First-principles data

crystal	symmetry	case	lab value	theory	remark	result
orthorhombic Sc2ZrAs2Se2	Pmmm, #47	-	-	DFT-PBEsol	-	density 5.299 g/cm³; mean distance to the nearest neighbour 2.669 Å; lattice constant a 5.335 Å; lattice constant b 5.353 Å; lattice constant c 5.365 Å; mean distance from Se to its 4 nearest neighbours 2.676 Å
orthorhombic In2Al2SbAs2P	Pmm2, #25	3 + 3 superlattice	-	SevenNet-0 (machine-learned potential)	-	formation energy -0.3 eV/atom
In3AsSb2	P3m1	-	-	DFT-PBE	-	density of states within about 0.4 eV of the Fermi level 0.054 states/eV per atom
PdAuSn4Bi4	C2	1 + 1 superlattice	-	DFT-r2SCAN	-	density 9.893 g/cm³; mean distance to the nearest neighbour 2.865 Å; lattice constant a 6.649 Å; lattice constant b 12.21 Å; lattice constant c 6.674 Å; β of the conventional cell 90.75 °
orthorhombic TaVNb2N4	Pmm2, #25	1 + 1 superlattice	-	PET-OMat-S (machine-learned potential)	-	formation energy -1.1 eV/atom
alpha-FeSO4	Cmcm, #63	-	FeSO4 (Pnma): volume 11.81 Å³/atom (293 K, diffraction)	MACE-MPA-0 (machine-learned potential)	-	volume 12 Å³/atom
monoclinic W6ReMo	P2/m, #10	1 + 1 superlattice	-	PET-OMAD-S (machine-learned potential)	-	volume 16 Å³/atom
Li2Ag3Au3	P-3m1	2 + 2 superlattice	-	PET-MAD-S 1.6 (machine-learned potential)	-	volume 17 Å³/atom
hexagonal TaWSe2S2	P-6m2, #187	2 + 2 superlattice	-	rev-vdW-DF2	-	volume 20 Å³/atom
tetragonal Pb4GeCSn2	P-4m2, #115	2 + 2 superlattice	-	DFT (LDA)	doubtful: it relaxed to a cell whose proportions differ from the given one's by over 8%	density of states within about 0.4 eV of the Fermi level 0.279 states/eV per atom
tetragonal Fe3Ni	P4/mmm, #123	-	-	DFT-PBEsol	-	formation energy 0.0 eV/atom
tetragonal SrTiO3	P4mm, #99	-	SrTiO3 (Pm-3m): density 5.13 g/cm³ (specific gravity)	DFT-PBE	-	lattice constant a 3.928 Å; lattice constant c 3.987 Å; density 4.952 g/cm³; mean distance to the nearest neighbour 2.072 Å; mean distance from Sr to its 12 nearest neighbours 2.794 Å
triclinic HfZrSn2O8	P-1, #2	1 + 1 superlattice	-	DFT-PBEsol	-	electron effective mass 0.39 m_e
antiperovskite ZnCNi3	-	-	-	DFT-PBE	-	formation energy -0.1 eV/atom
trigonal Sn2SiGeC4	P3m1, #156	2 + 2 superlattice	-	DFT-PBE	-	electron effective mass 0.35 m_e
hexagonal InMnO3	P63/mmc, #194	-	-	DFT-r2SCAN	not the ground state	calculated band gap 0.0 eV